DFT results

Cs5RbAu2Br4 in C2 / r2SCAN / ΔEf -1.50 eV/atom
hafnium tin carbide (HfSn2C3) in #156 / MS0 / ΔEf 0.47 eV/atom
WMoSi4 in P4/nmm / PET-OMat-S (machine-learned potential) / ΔEf -0.41 eV/atom
Ga2Te2BrI in #8 / PET-OMat-S+D3(BJ) (machine-learned potential) / ΔEf -0.58 eV/atom
Zn3S2Se in #186 / HSE06 (remark: doubtful: it includes the strain energy of another functional's geometry) / ΔEf -0.93 eV/atom
potassium strontium cadmium sulfide (K2SrCd2S4) in #12 / r2SCAN+SOC / ΔEf -1.38 eV/atom
Na-Li-Be-Bi compound NaLiBe2Bi2 in #164 / PBEsol / ΔEf -0.04 eV/atom
cadmium mercury zinc sulfide (CdHg2ZnS4) in #38 / r2SCAN / ΔEf -0.55 eV/atom
Cd2Hg2Se3Te in #6 / LDA / ΔEf -0.32 eV/atom
Ca-Ti-Ni compound CaTiNi2 in #123 / MACE-MPA-0 (machine-learned potential) / ΔEf -0.25 eV/atom
K3Mg2BiO6 in C2/m / HSE06 / ΔEf -1.73 eV/atom
rubidium sulfide (Rb2S) in #136 / HSE06 / ΔEf -0.99 eV/atom; vs measured: Rb2S (Fm-3m): formation enthalpy = -1.25 eV/atom (298 K, thermochemical tables)